## cubic AlIr (No. 221), zirconium on an iridium site at an antiphase domain boundary lying on (110), 1/2[1-11] shift, after a sideways translation away from the ideal geometry
RPBE on r2SCAN geometries results
remark: not checked against measurements
E_seg at the site nearest the fault plane, negative for binding: -1.488 eV

## clean (0001) face of Al2O3 in the alpha phase, surface O atom (bonded to 3 Al, and to Zr of the adsorbate; 0.1 Å below the adsorbate-free surface's top heavy atom; O-Al 1.82 to 2.02 Å, O-adsorbate Zr 2.14 Å; one of 2 alike) beside intact adsorbed ZrCl4, adsorption density 0.73 nm⁻²
r2SCAN ΔSCF on r2SCAN+rVV10 geometries results
remark: its lab check passed, but had no case like this
E_B(O 1s) (adsorbate-free surface E_vac = 0, calibrated to one experimental line): 536.41 eV
E_B(O 1s) − E_B(substrate O 1s): 1.07 eV
initial-state part of BE(O 1s) − BE(substrate O 1s): 1.25 eV
final-state (screening) contribution to the O 1s binding energy shift from the substrate line: -0.18 eV

## Si in place of Hf at the 180° domain wall on (010) in polar orthorhombic (Pca21) Hf0.5Zr0.5O2, with the tetragonal pattern kept and the polar layers in register, cations ordered in planes that alternate along c, at -2% biaxial strain across the polar axis, charge 0, defect at (0, 0, 0) of the non-polar parent's cell, one defect per 53 Å² of wall, wall moving with oxygen staying in its cation tetrahedron
r2SCAN on r2SCAN+rVV10 geometries results
remark: not checked against measurements
domain-wall motion barrier without the defect, for the same wall area: 0.078 eV

## BN (F-43m), interstitial F, charge -1
HSE results
on-site IFC of F (isotropic): 31.0 eV/Å²

## IrF3 (R-3c)
r2SCAN+rVV10//rev-vdW-DF2 results
remark: not checked against measurements
formation energy per atom: -1.6 eV/atom
measured: formation enthalpy -1.312 eV/atom (0 K)

## bare (100)-oriented germanium surface with asymmetric dimers in a primitive (2×2) pattern, reacted HBr (split into Br (on Ge) and H (on Ge)), adsorption density 0.78 nm⁻²
r2SCAN on r2SCAN+rVV10 geometries results
remark: other products may be lower
vacuum level with the adsorbate relative to that of the adsorbate-free surface: 0.24 eV

## TiSi (Pnma), free-standing 0.59 nm diameter [100] nanowire, 12 atoms per repeat, as Ti6Si6
r²SCAN results
remark: partly reconstructed from the ideal cut; magnetic here, unlike the bulk, perhaps spuriously
average bond length change upon relaxation from the ideal cut: 3.2 %
maximum transverse internuclear separation d_max in the wire: 5.2 Å

## the gas-phase reaction Cu(thd)2 + H2 → CuH(thd) + Hthd, thd: 2,2,6,6-tetramethyl-3,5-heptanedionato
ωB97M-V//PBE0-D3(BJ) results
remark: not checked against measurements; the saddle lies below the separated products; oxidative addition wasn't searched
enthalpy of activation at 298 K (one step, relative to separated reactants): 131.4 kJ mol⁻¹
G_TS − ΣG(separated reactants) at 298 K and 1 bar, one step: 163 kJ mol⁻¹
G_TS − ΣG(separated reactants) at 500 K and 1 bar, one step: 185 kJ mol⁻¹
G_TS − ΣG(separated reactants) at 700 K and 1 bar, one step: 209 kJ mol⁻¹

## chromium–iodine neutral-atom pair in isolation, collision: head-on, energy: CM frame, electronic state: lowest found
scalar-relativistic r2SCAN results
remark: not checked against measurements
distance of closest approach r_0 at E = 1 eV: 1.928 Å
distance of closest approach r_0 at E = 3 eV: 1.841 Å
distance of closest approach r_0 at E = 10 eV: 1.660 Å
distance of closest approach r_0 at E = 30 eV: 1.424 Å
distance of closest approach r_0 at E = 100 eV: 1.131 Å
distance of closest approach r_0 at E = 300 eV: 0.870 Å

## amorphous InGaZnO_x (In/Ga/Zn molar ratio 5/1/3), hydroxyl's H at an O vacancy holding two H (charge +2)
r²SCAN results
remark: such values missed their lab check, which had only other elements; a learned potential made the glass; some sites include a lasting rearrangement of the glass
avg. absolute ²H QCC (C_Q, 4 sites): 0.232 MHz
smallest absolute ²H quadrupole coupling constant C_Q among 4 sites: 0.196 MHz
unsigned quadrupolar coupling C_Q of the ²H nucleus, greatest value among 4 sites: 0.276 MHz
standard deviation (1σ) of the magnitude of the ²H quadrupolar coupling constant C_Q over 4 sites: 0.035 MHz

## hydroxylated monoclinic HfO2(-111) surface (2.3 terminal OH/nm², 2.3 bridging OH/nm²), surface Hf atom (bonded to 7 O; 1.6 Å below the adsorbate-free surface's top heavy atom) beside intact adsorbed aniline, adsorption density 0.76 nm⁻²
HSE06 ΔSCF on r2SCAN+rVV10 geometries results
remark: its lab check passed, but had no case like this; less sure for a transition metal in a compound
E_B(Hf 4f7/2) − E_B(substrate Hf 4f7/2): 0.32 eV

## rhombohedral Sb2Te3 (R-3m), S on Te's site, on the 6c site with 3 Sb neighbours at a mean 3.00 Å
HSE results
nearest-neighbour S–Sb distance, charge state 0: 2.66 Å
sulfur displacement from the lattice site in the 0 charge state: 0.49 Å

## amorphous InGaZnO_x (In/Ga/Zn molar ratio 1/3/2), Zn atom (bonded to 6 O at 2.02 to 2.33 Å), sample 2, generated by quenching, no defect introduced
r2SCAN with semicore states results
remark: such values missed their lab check; a learned potential made the glass
C_Q(⁶⁷Zn): 11.5 MHz

## amorphous In-Zn oxide (In:Zn = 1:3), Zn atom (bonded to 4 O; 3.12 Å from the defect) at an O vacancy holding one H (charge +1; as H on metal; the missing O was bonded to 2 In and 2 Zn; nearest metals In at 2.1 Å, Zn at 2.2 Å, In at 2.5 Å, Zn at 2.7 Å and Zn at 2.7 Å)
LAK on r2SCAN geometries results
remark: such values missed their lab check; a learned potential made the glass; the sign means little, as η is near 1
C_Q(⁶⁷Zn): 19.7 MHz

## diamond cubic elemental silicon, H interstitial defect adjacent to a Fe interstitial defect, charge +2, Cs symmetry, local vibrational mode: the only one found about its light atoms, an asymmetric Si-H-Si stretch
r²SCAN results
remark: further local modes may be missing
fraction of the mode's kinetic energy localized on the defect's H atom: 0.99
vibration angle of the defect's H atom from a ⟨111⟩ direction: 0 deg

## Ru(PF2)2(PF3)2* fragmentation step giving Ru(PF2)(PF3)2* + PF2* on an Ru(0001) slab
harmonic transition-state theory on r2SCAN+rVV10//rev-vdW-DF2 results
remark: the same calculation in rev-vdW-DF2 missed its lab check on barriers
log10 k_fwd (s⁻¹) at 200 °C: 9.8
log10 k_fwd (s⁻¹) at 300 °C: 10.3
log10 k_fwd (s⁻¹) at 400 °C: 10.7
300 °C reverse rate constant per site at unit coverages, log10(k/s⁻¹): 11.3

## bare Cu(111), reaction Ru(EtCp)2 → C14H17Ru* + H* (by C-H scission; Ru(EtCp)2 = bis(ethylcyclopentadienyl)ruthenium) at a full inhibitor layer of methanethiol (bound by MeSH → CH3S* + ½ H2; 6.1 per nm²), less one molecule per cell,, 1.48 nm² cell, gas at 10 Pa
transition-state theory on rev-vdW-DF2//r2SCAN+rVV10 results
remark: not checked against measurements; an unconfirmed saddle; assumes that the H is carried off; the inhibitors move aside, over an unknown barrier; with estimated vibrations
log10 of the site-normalised net rate (s⁻¹) at 150 °C, parallel reactions not considered: -13.7
log10 of the site-normalised net rate (s⁻¹) at 250 °C, parallel reactions not considered: -11.2
log10 of the site-normalised net rate (s⁻¹) at 350 °C, parallel reactions not considered: -9.5

## zinc-blende indium monophosphide (No. 216), H interstitial defect, charge state -1
r²SCAN results
d(H–In) for the 2 closest In atoms: 2.18 Å
H–In distance (3rd nearest In atom): 2.52 Å
4th shortest H–In interatomic distance: 2.56 Å
nearest-neighbor H–P distance: 2.99 Å
hydrogen–phosphorus separation for the 2nd through 5th closest neighboring phosphorus atoms: 3.06 Å
6th shortest H–P interatomic distance: 3.14 Å

## gaseous Si(SiCl3)(OMe)3
PBE0-D3(BJ) results
Si-Si distance (centre to ligand): 2.352 Å
coordination bond length Si-O, central atom to ligand: 1.620 Å
q_IAO of the central Si: 1.48 e
q_Bader(Si), central atom: 3.00 e

## Cl at the coincidence interface of Ir(111) with Ta-terminated WC-type TaN(0001), one solute atom per 1.02 nm², matched at 16:13 surface cells, rotated by 13.9°, TaN strained by 2.7% and 2.7%
RPBE results
remark: not checked against measurements; an idealized interface, with no sites tried inside the TaN
segregation energy at the most stable site, relative to a substitutional site in bulk Ir (negative = favorable segregation): -1.17 eV

## gas-phase reaction Rh(CH2CHCH2)3 → Rh(CH2CHCH2) + CH2CHCH2CH2CHCH2
PBE0-D3(BJ) results
remark: not checked against measurements
molar reaction enthalpy at 298 K: 214.2 kJ mol⁻¹
entropy change of the reaction at 298 K and 1 bar: 207 J/(mol K)

## HF-induced Si–N scission of Si(OSiH3)2(NH2)-NHSiH3 (SiON cluster model) in water, 3 extra explicit H2O, [etchant] = 1 M, associative pathway
ωB97M-V/C-PCM//B3LYP-D4 results
remark: this method missed its lab check; probably overstates the barrier, as another protonated group would leave first; ωB97M-V's Si-N barriers are far below those from measured etch rates
Gibbs energy of activation at 25 °C taken as the largest increase from the reactants or any preceding minimum: 52.1 kJ mol⁻¹
common logarithm of the transition-state theory (TST) rate per bond per second in 1 molar etchant at 25 °C: 3.7

## HF/TiN(100) adsorption system with a bare substrate, coverage 0.86 per nm², reacted: split into F (on Ti) and H (on Ti), 1 F-H bond opened
r2SCAN+rVV10 results
shortest bond from adsorbate F to surface Ti: 1.81 Å
shortest bond from adsorbate H to surface Ti: 1.75 Å

## the reaction CH2NH* → CH2N* + H* on Co/Si-terminated CoSi(100)
rev-vdW-DF2 results
remark: not checked against measurements
Δ_rE for separately adsorbed species: 0.56 eV

## bare W(110) surface, ordered monolayer of the alkyne C20H38 (R-C≡CH → RCC* + ½ H2, R = octadecyl), 1-molecule cell, 3.54 molecules/nm²
rev-vdW-DF2 results
remark: not checked against measurements
grafting energy per molecule from the vapour onto the ungrafted surface (favourable when negative): -5.30 eV
reaction energy per unit area relative to the uncoated surface and gas-phase molecules (negative = favorable): -18.8 eV/nm²
substrate work function before coating: 5.06 eV

## dissociative electron ionization of gaseous SnH2(SiH3) to SnH2⁺ (as an ion–neutral complex), SiH3 and 2 electrons
B2GP-PLYP-D3(BJ)//ωB97X-D3(BJ) results
remark: not checked against measurements
thermochemical threshold E_th(0 K): 9.37 eV

## O at the coincidence interface of Ir(111) with O-terminated α-quartz SiO2(0001), one solute atom per 0.83 nm², with SiO2 strained -0.4% and -0.4% to fit a 13:4 surface-cell match at 13.9° rotation
r²SCAN results
remark: this method missed its lab check; an idealized interface, with no sites tried inside the SiO2; the partner has distorted; the fracture surfaces are metastable; the bare oxygen-rich face may have a lower form
Rice-Wang change in work of separation per solute atom, solute on the Ir fracture surface (negative if embrittling): -0.80 eV
segregation-induced change in ideal work of fracture per unit area, solute ending up on the Ir fracture surface: -0.15 J m⁻²

## wurtzite GaN with Nd on 16.7% of the cation sites, stress-free, one quasi-random Ga40Nd8N48 cell
r²SCAN results
remark: not checked against measurements
piezoelectric coupling coefficient k_t^2: 2.6 %

## orthorhombic TiSi2 (titanium disilicide) (No. 70), Si interstitial, axes labelled so that c > b > a
r2SCAN + transition-state theory with r2SCAN vibrations results
remark: this method missed its lab check on diffusion in compounds
base-10 logarithm of the b-axis defect diffusivity in cm²/s at 300 °C: -5.9

## amorphous InGaZnO4, H atom (neighbours Ga at 1.67 Å (which has 4 O), In at 2.03 Å (5 O); nearest O at 2.49 and 2.50 Å) at an O vacancy holding two H (charge 0; as two H on metals; the missing O was bonded to 2 In, 1 Ga and 1 Zn; nearest metals Ga at 2.1 Å, In at 2.2 Å, Zn at 2.3 Å, In at 2.5 Å and Zn at 3.2 Å)
HSE06 on r2SCAN geometries results
remark: such values missed their lab check, which had only other elements; a learned potential made the glass
²H NMR quadrupolar coupling parameter C_Q: 0.050 MHz
electric-field-gradient (EFG) asymmetry η: 0.60

## acid hydrolysis of the Si–C bond in the low-k organosilicate cluster model Si(OSiH3)2(OH)-CH3 by aqueous H3O⁺, 3 additional explicit water molecules, 1 M etchant, dissociative pathway
ωB97M-V/SMD//B3LYP-D4 results
remark: this method missed its lab check; probably too high, as the hydronium must stay beside the bond
Gibbs energy of activation at 25 °C taken as the largest increase from the reactants or any preceding minimum: 193.6 kJ mol⁻¹
common logarithm of the transition-state theory (TST) rate per bond per second in 1 molar etchant at 25 °C: -21.1
dilute-limit log k at 25 °C (k = second-order Eyring rate constant per bond in M⁻¹ s⁻¹): -21.1

## surface reaction Al(Me-amd)Cl(ads) → AlCl(ads) + Me-amd(ads) on RhAl(110) with mixed Al/Rh termination, Me-amd: N,N'-dimethylacetamidinate
harmonic transition-state theory on r2SCAN+rVV10//rev-vdW-DF2 results
remark: the same calculation in rev-vdW-DF2 missed its lab check on barriers
log10 k_fwd (s⁻¹) at 200 °C: 8.5
log10 k_fwd (s⁻¹) at 300 °C: 9.0
log10 k_fwd (s⁻¹) at 400 °C: 9.4
300 °C reverse rate constant per site at unit coverages, log10(k/s⁻¹): 10.9